Computed values

GGA-PBE predicts that the (010) facet of monoclinic ordered Ga₀.₄Al₀.₆Sb (No. 8) (6.6 Å thick film) has an electron affinity (EA) of 4.69 eV.
GGA-PBE gives the (100) facet of tetragonal Pb1 Se1 Sn4 Te4 (No. 107) (6.8 Å thick film) an electron affinity (EA) of 4.14 eV.
PBE0@PBE predicts that the (112̄0) facet of trigonal ordered Ga₀.₅Al₀.₅Sb (No. 156) (8.8 Å thick film) has an electron affinity (EA) of 3.45 eV.
HSE predicts that the (112̄0) facet of trigonal Al3 As2 Sb1 (No. 156) (6.2 Å thick film) has an electron affinity (EA) of 4.78 eV.
LDA gives a sheet of WS2 (P63/mmc) (2 layers) an electron affinity (EA) of 4.20 eV. As measured, WS2 (R3m) has an electron affinity of 3.62 eV (film, 1 layer, inverse photoemission with UPS).
GGA-PBE predicts that the (112̄0) facet of wurtzite magnesium monoxide (5.0 Å thick film) has an electron affinity (EA) of 2.63 eV. As measured, MgO (Fm-3m) has an electron affinity of 1 eV.
GGA-PBEsol gives the (11-20) surface of anti-CdCl2-type Cs2O (R-3m) (4.1 Å film) an electron affinity (EA) of 1.23 eV. In the lab, Cs2O (R-3m) shows an electron affinity of 0.6 eV (approximate).
PBE+D3(BJ) predicts that the (112̄0) facet of trigonal Cd1 Mg1 S4 Zn2 (No. 156) (5.9 Å thick film) has an electron affinity (EA) of 3.54 eV.
GGA-PBE predicts that the (001) surface of TiO2-II (Pbcn) (7.4 Å film) has an electron affinity (EA) of 4.52 eV. Measurements on TiO2 (phase not stated) find an electron affinity of 4.2 eV (approximate, solar cell photoanode).
GGA-PBE predicts that the (100) facet of tetragonal ordered Mg₀.₂Zn₀.₈S (No. 82) (4.3 Å thick film) has an electron affinity (EA) of 4.11 eV.
HSE06@PBE predicts that a sheet of rhombohedral ordered GaTe₀.₅Se₀.₅ (No. 160) (thickness of 2 layers) (remark: doubtful) has an electron affinity (EA) of 3.55 eV.
GGA-PBEsol predicts that a (11-20) film of BAlN2 (about 9 Å thick (on the ordered crystal's own axes), with Sc for the outermost Al) has an electron affinity (EA) of 1.29 eV.
GGA-PBE predicts that the (100) surface of In2AlN3 (Cmc21) (15.4 Å film) has an electron affinity (EA) of 4.41 eV.
GGA-PBEsol gives the (112̄0) facet of trigonal ordered Sc₀.₅In₀.₅N (No. 156) (3.5 Å thick film) an electron affinity (EA) of 2.98 eV.
r2SCAN+SOC predicts that a sheet of trigonal bismuth tellurium iodide (BiTeI) (No. 156) (thickness of 3 layers) (remark: doubtful) has an electron affinity (EA) of 6.00 eV.
r2SCAN+rVV10 predicts that a sheet of 1T-HfSe2 (P-3m1) (4 layers) has an electron affinity (EA) of 5.12 eV.
r²SCAN predicts that the (112̄0) facet of rhombohedral Al1 In1 O3 (No. 161) (10.4 Å thick film) has an electron affinity (EA) of 4.38 eV.
GGA-PBEsol gives the (11-20) surface of wurtzite CdS (P63mc) (10.3 Å film) an electron affinity (EA) of 4.33 eV. In experiments on CdS (P63mc), the electron affinity is 4.5 eV (approximate value).
r²SCAN gives a sheet of monoclinic Ga1 Sb3 Se4 Te2 (No. 8) (thickness of 2 layers) (remark: doubtful) an electron affinity (EA) of 4.57 eV.
HSE06@PBE gives the (110) surface of BeTe (F-43m) (5.9 Å film) an electron affinity (EA) of 3.98 eV.
r2SCAN+D4 predicts that the (112̄0) facet of trigonal ordered In₀.₅Ga₀.₅As (No. 156) (6.3 Å thick film) has an electron affinity (EA) of 4.35 eV.
GGA-PBE gives a sheet of Bi1 S3 Sb1 an electron affinity (EA) of 5.21 eV.
r2SCAN+rVV10 gives a sheet of orthorhombic Pb1 S2 Sn1 (No. 38) (1-layer-thick film) (remark: doubtful) an electron affinity (EA) of 2.38 eV.
HSE06@PBE predicts that the (11-20) surface of KBrF6 (R-3) (3.8 Å film) has an electron affinity (EA) of 4.16 eV.
PW91 gives the (001) facet of orthorhombic plumbous fluoride (PbF₂) (No. 19) (16.1 Å thick film) an electron affinity (EA) of 2.22 eV.
GGA-PBEsol gives the (100) facet of tetragonal zirconium(IV) oxide (ZrO₂) (No. 137) (5.4 Å thick film) an electron affinity (EA) of 2.32 eV. When ZrO2 (phase not stated) is measured, the electron affinity is 2.5 eV.
WC gives the (001) surface of AlPO4 (P21) (13.5 Å film) an electron affinity (EA) of 3.33 eV.
HSE06@PBE predicts that the point defect Te_Se in a sheet of gallium monoselenide (GaSe) (on 1 of 18 sublattice sites) (remark: doubtful) has an electron affinity (EA) of 3.39 eV.
r²SCAN predicts that the (112̄0) facet of trigonal Li2 N2 Sn1 (No. 164) (4.9 Å thick film) has an electron affinity (EA) of 3.65 eV.
GGA-PBEsol gives the (101) facet of tetragonal In1 Na1 Te2 (No. 140) (5.4 Å thick film) an electron affinity (EA) of 3.08 eV.
GGA-PBEsol gives a sheet of Sn3S3TeSe2 (remark: doubtful) an electron affinity (EA) of 5.50 eV.
GGA-PBEsol predicts that the (112̄0) facet of rhombohedral Cd1 Hg1 S1 Te1 (No. 160) (6.7 Å thick film) has an electron affinity (EA) of 3.94 eV.